Formula & Case & Functional & Calculated E$_{g}$ [eV] & experiment \\
\hline
WC-type MoP & under biaxial strain of +1.5% in the (0001) plane & WC & 0.0 & unstrained MoP (P-6m2): band gap 0 eV (a metal, no gap) \\